Calculations on Cs2CaCd2O4 (C2/m) with rev-vdW-DF2 yield a calculated largest eigenvalue gap in the neighborhood of the Fermi level of 1.426 eV and a calculated HOMO-LUMO energy gap ΔE_HL of 1.426 eV. With DD-r2SCANH, we obtain for Ag_Hg (site 2 of 2) in Hg₂Mo₂O₇ (#2) (sublattice concentration 1/8) (remark: doubtful) a calculated largest eigenvalue gap in the neighborhood of the Fermi level of 1.575 eV. Experiment gives undoped GdNbO4 (monoclinic fergusonite, C2/c) a band gap of 4.93 eV (powder, UV-vis diffuse reflectance). Calculations on Cu_Nb in monoclinic gadolinium orthoniobate (sublattice concentration 1/4) with HISS (remark: doubtful) yield a calculated largest eigenvalue gap in the neighborhood of the Fermi level of 2.332 eV. When NiWO4 (P2/c) is measured, the band gap is 2.97 eV (wolframite) and the ordered moment is 2.25 μB (single crystal, for Ni, single-crystal neutron diffraction). Calculations on wolframite-type nickel(II) tungstate with HISS (remark: not the ground state) yield a calculated largest eigenvalue gap in the neighborhood of the Fermi level of 4.546 eV, a calculated HOMO-LUMO energy gap ΔE_HL of 4.546 eV and a maximum atom-resolved spin moment of 1.782 Bohr magnetons. Calculations on V_Pb⁰ (site 1 of 4) in Pb₇SnS₈ (#123) (32 atoms per supercell) with BEEF-vdW yield a calculated largest eigenvalue gap in the neighborhood of the Fermi level of 0.290 eV and a calculated HOMO-LUMO energy gap ΔE_HL of 0.000 eV. With r2SCANh, we obtain for B₅P₂As₂Sb (#160) a calculated largest eigenvalue gap in the neighborhood of the Fermi level of 0.936 eV and a calculated HOMO-LUMO energy gap ΔE_HL of 0.936 eV. With HSE, we obtain for V_S⁰ (next to 1 Hf, 1 Sn and 1 Zr) in HfZrSn₂S₈ (#12) (24 atoms per supercell) a calculated largest eigenvalue gap in the neighborhood of the Fermi level of 0.318 eV and a calculated HOMO-LUMO energy gap ΔE_HL of 0.318 eV. Calculations on Cs_Rb in Rb₂MnBr₄ (#139) (sublattice concentration 1/8) with HSE yield a calculated largest eigenvalue gap in the neighborhood of the Fermi level of 4.549 eV, a calculated HOMO-LUMO energy gap ΔE_HL of 4.549 eV, a net magnetic moment of the simulation cell (spin only) of 0.000 Bohr magnetons and a maximum atom-resolved spin moment of 4.619 Bohr magnetons. Calculations on ReGe₅N₆O₃ (#1) (dopants on mutually distant sites) with PBE0 (remark: doubtful) yield a calculated largest eigenvalue gap in the neighborhood of the Fermi level of 2.323 eV. With HSE, we obtain for As_S (site 5 of 5) in Mg₂Cd₂ZnS₅ (#44) (sublattice concentration 1/15) a calculated largest eigenvalue gap in the neighborhood of the Fermi level of 1.292 eV, a calculated HOMO-LUMO energy gap ΔE_HL of 1.018 eV, a net magnetic moment of the simulation cell (spin only) of 1 Bohr magnetons and a maximum atom-resolved spin moment of 0.389 Bohr magnetons. Calculations on Te_Se (site 1 of 2) in a sheet of ZrSe₂I₂ (sublattice concentration 1/12) with HSE yield a calculated largest eigenvalue gap in the neighborhood of the Fermi level of 2.119 eV and a calculated HOMO-LUMO energy gap ΔE_HL of 2.119 eV. Calculations on Al2AsSb (Pm) with r2SCAN0 yield a calculated largest eigenvalue gap in the neighborhood of the Fermi level of 2.204 eV and a calculated HOMO-LUMO energy gap ΔE_HL of 2.204 eV. With PBEsol0, we obtain for Cs6Li6Fe6AsS11 (P1) (remark: doubtful) a calculated largest eigenvalue gap in the neighborhood of the Fermi level of 1.831 eV. With GGA-PBEsol, we obtain for Ba₂TiPbO₆ (#225) a calculated largest eigenvalue gap in the neighborhood of the Fermi level of 1.506 eV and a calculated HOMO-LUMO energy gap ΔE_HL of 1.506 eV. Calculations on V_O⁰ (site 1 of 2) in kononovite (NaMgSO₄F) (32 atoms per supercell) with HSE yield a calculated largest eigenvalue gap in the neighborhood of the Fermi level of 6.667 eV and a calculated HOMO-LUMO energy gap ΔE_HL of 6.667 eV. Calculations on As_S (5-fold site) in lanthanum yttrium sulfide (#11) (sublattice concentration 1/24) with HSE yield a calculated largest eigenvalue gap in the neighborhood of the Fermi level of 1.254 eV, a calculated HOMO-LUMO energy gap ΔE_HL of 1.254 eV, a net magnetic moment of the simulation cell (spin only) of 1 Bohr magnetons and a maximum atom-resolved spin moment of 0.489 Bohr magnetons. With GGA-PBEsol, we obtain for V_Te⁰ (site 1 of 4) in Pb₇Se₃Te₄ (#1) (42 atoms per supercell) (remark: doubtful: it relaxed to a cell whose proportions differ from the given one's by over 8%) a calculated largest eigenvalue gap in the neighborhood of the Fermi level of 0.204 eV and a calculated HOMO-LUMO energy gap ΔE_HL of 0.199 eV. With AM05, we obtain for In₂Ga₂PAs₃ (#5) a calculated largest eigenvalue gap in the neighborhood of the Fermi level of 0.232 eV and a calculated HOMO-LUMO energy gap ΔE_HL of 0.232 eV. Calculations on Cl substituting for S (site 5 of 7) in Cd5Zn3S7Se (P3m1) (1 in 21) with HSE (remark: doubtful) yield a calculated largest eigenvalue gap in the neighborhood of the Fermi level of 1.519 eV. With r²SCAN, we obtain for SnGe₂SiSe₈ (#3) a calculated largest eigenvalue gap in the neighborhood of the Fermi level of 2.002 eV and a calculated HOMO-LUMO energy gap ΔE_HL of 2.002 eV. In the lab, undoped MgGeO3 (Pbca) shows an optical gap of 5.68 eV (polycrystal, 295 K, diffuse reflectance). Calculations on In substituting for Mg in post-perovskite MgGeO3 (Cmcm) (1 in 6) with N12 yield a calculated largest eigenvalue gap in the neighborhood of the Fermi level of 2.359 eV and a calculated HOMO-LUMO energy gap ΔE_HL of 0.000 eV. With HSE, we obtain for P_N (site 1 of 3) in SrMg₂CrN₄ (#31) (sublattice concentration 1/16) a calculated largest eigenvalue gap in the neighborhood of the Fermi level of 2.356 eV and a calculated HOMO-LUMO energy gap ΔE_HL of 2.356 eV. With optB86b-vdW, we obtain for V_O⁰ (site 3 of 4) in HBiSe₂O₆ (#36) (60 atoms per supercell) a calculated largest eigenvalue gap in the neighborhood of the Fermi level of 2.149 eV and a calculated HOMO-LUMO energy gap ΔE_HL of 2.149 eV. With HSE, we obtain for Fe_Pt in Ba₄PtO₆ (#167) (sublattice concentration 1/4) (remark: doubtful: the run may have ended in a false, metastable or unconverged electronic or spin state) a calculated largest eigenvalue gap in the neighborhood of the Fermi level of 2.163 eV, a calculated HOMO-LUMO energy gap ΔE_HL of 2.163 eV, a net magnetic moment of the simulation cell (spin only) of 2 Bohr magnetons and a maximum atom-resolved spin moment of 2.326 Bohr magnetons.